Simulation summary

crystal, space group, system, functional, cell volume per atom [Å³/atom], lab value
CsW₂O₆, Fd3̄m, (001) in-plane biaxial strain of +2%, DFT (PBE), 16.2, -
C40 WSi₂, -, (0001) in-plane biaxial strain of -4.5%, DFT (PBE), 12.8, unstrained WSi2 (I4/mmm): volume = 13.48 Å³/atom (diffraction)